Calculated properties

| crystal | space group | system | functional | remark | result | expt. |
|---|---|---|---|---|---|---|
| NaCl (table salt) | - | - | GW (G0W0 from LDA) | - | calculated electronic band gap 8.10 eV | band gap 8.8 eV (cubic) |
| HfZr$_2$VN$_4$ | P2/m | constrained to the HfZr$_2$TaN$_4$ lattice | r2SCAN | - | average nearest-neighbour interatomic distance 2.246 Å; average of the 6 shortest interatomic distances from the V site 2.241 Å | - |
| ZrOHI | R-3m | P = 2 GPa | LDA (VWN) | - | calculated smallest valence-to-conduction band gap at the same k-point 2.264 eV | - |
| CsPbBr$_3$ (cesium lead tribromide) | R-3c | +3% (0001) biaxial strain | LDA | doubtful: it relaxed to a cell whose proportions differ from the given one's by over 8%; without LO-TO splitting | highest-frequency Γ mode without LO–TO splitting 160 cm-1 | - |
| Li2TlI3 | P-4m2 | at 4 GPa | r2SCAN | - | frequency of the lowest Γ-point optical mode (negative values denote imaginary frequencies) 24.31 cm-1; mean clamped-ion dielectric constant 4.442; long-wavelength refractive index n$_∞$ averaged over polarisation directions 2.108; birefringence Δn (n$_e$ − n$_o$) -0.083 | - |
| L21 HfCo$_2$Sn | - | - | vdW-DF-cx | - | total magnetic moment per atom 0.48 Bohr magnetons per atom | saturation moment per atom 0.3925 μB |
| B2 nickel monoaluminide | - | -1% [110] uniaxial strain | revTPSS | - | calculated electronic band gap 0.00 eV | unstrained NiAl (CsCl structure, Pm-3m): band gap 0 eV (metallic, no gap) |
| Na$_2$ZnGeCl$_6$ | R3 | - | PET-OMAD-S (machine-learned potential) | - | ΔE$_f$ -1.30 eV atom⁻¹ | - |
| LuVS4 | C2/c | - | r2SCAN | - | cell volume per atom 19.5 Å³ per atom | - |
| TiAuZn$_4$ | P6/mmm | constrained to the ZrAuZn$_4$ lattice | r2SCAN | - | average nearest-neighbour interatomic distance 2.614 Å; average of the 14 shortest interatomic distances from the Ti site 2.883 Å | - |
| FeRhF6 | R-3 | - | r2SCAN | - | total magnetic moment per atom 0.62 Bohr magnetons per atom | - |
| CaRhSn | P4/nmm | - | LDA | doubtful: it includes the strain energy of another functional's geometry | ΔE$_f$ -0.71 eV atom⁻¹ | - |
| diamond cubic tin | - | - | LDA | - | cell volume per atom 33.6 Å³ per atom | volume 34.19 Å³/atom (diffraction) |
| Zn$_3$PdAg | C2/c | - | PBEsol | without LO-TO splitting | highest-frequency Γ mode without LO–TO splitting 214 cm-1 | - |
| TaNiCu$_4$ | F-43m | constrained to the TaPtCu$_4$ lattice | LDA | - | calculated electronic band gap 0.00 eV | - |
| Rb5AgO2Te | P4/mmm | - | GAM | doubtful | static dielectric constant 7.8 | - |